Calculated properties

| Formula | Space group | System | Method | Remark | Result | lab value |
|---|---|---|---|---|---|---|
| Sc5InN6 | P4/mmm | -1% biaxial strain in the (001) plane | r2SCAN | - | perpendicular strain ε_⊥ along the (001) normal 0.656 % | - |
| Mg3Hg2S4Se | R3m | sheared by +1.5% between the [11-20] and [0001] axes | PET-OMAD-S (machine-learned potential) | - | strain energy 0.205 meV atom⁻¹; τ 0.188 GPa | - |
| Al2TaHf3C2 | P-3m1 | - | r2SCAN | - | unit-cell parameter a 3.214 Å; lattice constant c 28.41 Å; density 10.38 g/cc; mean NN distance 2.409 Å | - |
| SnH2F2 | C2/c | - | rev-vdW-DF2 | - | reciprocal of the direction-averaged inverse hole effective mass 1.890 m_0 | - |
| NbTaN2 | P-3m1 | - | optB88-vdW | - | density of states within about 0.2 eV of the Fermi energy 0.285 states/eV per atom; avg. Fermi velocity v_F 4.075 10⁵ m/s | - |
| Al4In2PSb5 | Cm | ε_biax = -1.2% in the (001) plane | PBEsol | - | strain energy 3.041 meV atom⁻¹; ⟨σ_∥⟩ (tension positive) -1.392 GPa | - |
| Sc5Ag4Al | P4/mmm | - | HSE06 | doubtful: the average over energy may be far from the value at the Fermi level itself, and can even change the other way | density of states within about 0.2 eV of the Fermi energy 0.530 states/eV per atom | - |
| Cu2Cd2MgO5 | Cm | - | HSE06 | not the ground state | maximum local spin moment 0.748 Bohr magnetons | - |
| Al6Te2Se3S | P3m1 | - | r²SCAN+D3(BJ) | - | single-crystal elastic constant C13 8.82 GPa; single-crystal elastic constant C33 31.10 GPa; single-crystal elastic constant C44 8.30 GPa; Poisson's ratio (Voigt–Reuss–Hill average) 0.243 | - |
| Mg3LiKO4 | Cm | - | PBEsol+D3 | - | reciprocal of the direction-averaged inverse hole effective mass 3.140 m_0 | - |
| FeMnGe | P6_3/mmc | at p = 6 GPa | LDA | - | density of states within about 0.2 eV of the Fermi energy 0.763 states/eV per atom; spin polarisation in the vicinity of the Fermi level 1.79 %; maximum local spin moment 2.069 Bohr magnetons | - |
| Ga2S3 | R-3c | - | PBEsol | - | calculated direct gap E_g,dir 0.776 eV | Ga2S3 (monoclinic, Cc): band gap = 3.05 eV (single crystal, 300 K, thermoreflectance) |
| HgAgAu5Pd2 | P-1 | P-1 ordered phase, 100% dissimilar pairs | LDA | - | calculated bandgap 0.00 eV | - |
| GaCo6Cu5 | Cmmm | - | HSE06 | doubtful: it relaxed to a cell whose proportions differ from the given one's by over 8% | formation energy from the elements -0.09 eV per atom | - |
| CrCoCuSn | P4/nmm | - | PBEsol | - | net magnetic moment μ 0.91 Bohr magnetons per atom | - |
| AlNaS2 | I-42d | - | PET-OMat-S (machine-learned potential) | - | single-crystal elastic constant C44 24.16 GPa; Poisson's ratio (Voigt–Reuss–Hill average) 0.346; polycrystalline longitudinal sound velocity 5.143 km s⁻¹; polycrystalline shear wave velocity 2.493 km s⁻¹; θ_D from the mean sound velocity 292.5 K | - |
| MgNa2SiSe4 | I-42m | - | mBEEF | - | formation energy from the elements -1.02 eV per atom | - |
| BiFeO4 | I4_1md | - | HSE06 | doubtful: a missing or small moment may come from starting with too little spin, or none | maximum local spin moment 2.903 Bohr magnetons | - |
| Mg4Nb2Se9 | P63/m | - | rVV10 | - | calculated direct gap E_g,dir 1.048 eV | - |
| PdLa4O7 | C2/m | - | HSE06 | - | mean atomic volume 15.4 A^3/atom | volume = 15.51 Å³/atom (diffraction) |
| Al3NiCo | Imm2 | ε_biax = -1% in the (100) plane | r2SCAN | - | unit-cell parameter a 2.783 Å; unit-cell parameter b 3.614 Å; lattice constant c 12.64 Å; density 5.185 g/cc; mean NN distance 2.381 Å; shortest center-to-vertex distance in the Co coordination polyhedron 2.371 Å | - |
| In2S2Te | R3m | - | optB88-vdW | - | mean atomic volume 26.2 A^3/atom | - |
| WHfO4 | I4_1md | - | mBEEF | - | density of states within about 0.4 eV of the Fermi energy 0.361 states/eV per atom | - |
| Ga2Sc4O | I4/mmm | - | MACE-MPA-0 (machine-learned potential) | - | single-crystal elastic constant C44 20.42 GPa; Poisson's ratio (Voigt–Reuss–Hill average) 0.296; polycrystalline longitudinal sound velocity 5.517 km s⁻¹; polycrystalline shear wave velocity 2.967 km s⁻¹; θ_D from the mean sound velocity 372.6 K | - |
| Mg2Pb3GeSn2Te8 | C2/m | - | HSE06 | - | mean atomic volume 30.9 A^3/atom | - |
| VCu3 | Pmmn | - | MACE-MPA-0 (machine-learned potential) | - | bulk elastic modulus 129 GPa | - |
| SnPt4Zr4GeSi2 | Pm | uniaxially strained by -1.2% along [001] | PBEsol | doubtful | electron effective mass m* 1.08 m_0 | - |
| Mg4SrGe3 | P4/mmm | - | PBEsol | - | single-crystal elastic constant C33 99.18 GPa; single-crystal elastic constant C44 39.64 GPa; Poisson's ratio (Voigt–Reuss–Hill average) 0.207; polycrystalline longitudinal sound velocity 5.184 km s⁻¹; polycrystalline shear wave velocity 3.151 km s⁻¹; θ_D from the mean sound velocity 367.8 K | - |
| NbAlPb2O6 | Fm-3m | - | SevenNet-l3i5 (machine-learned potential) | - | polycrystalline longitudinal sound velocity 5.718 km s⁻¹; polycrystalline shear wave velocity 3.059 km s⁻¹; θ_D from the mean sound velocity 438.1 K | - |
| Ge3Si3N8 | P-6 | - | r2SCAN | - | unit-cell parameter a 7.823 Å; lattice constant c 2.991 Å; density 4.338 g/cc; mean NN distance 1.761 Å | - |
| C6H4BrNO3 | P2_1/c | - | HSE06+D3 | - | mean atomic volume 12.3 A^3/atom | volume = 12.58 Å³/atom (293 K, diffraction) |
| CuBiS | P1 | - | PBEsol | - | lowest optical-branch frequency at the BZ center (negative for an imaginary mode) 31.08 cm-1 | - |